double perovskite Sr2NdBiO6: calculated and measured properties

### Volume
| source | value | notes |
|---|---|---|
| r2SCAN+rVV10 | 15.43 Å³/atom | calculated |
| r2SCAN | 15.59 Å³/atom | calculated |
| HSE06 | 15.46 Å³/atom | calculated |
| expt. | 15.40 Å³/atom | diffraction |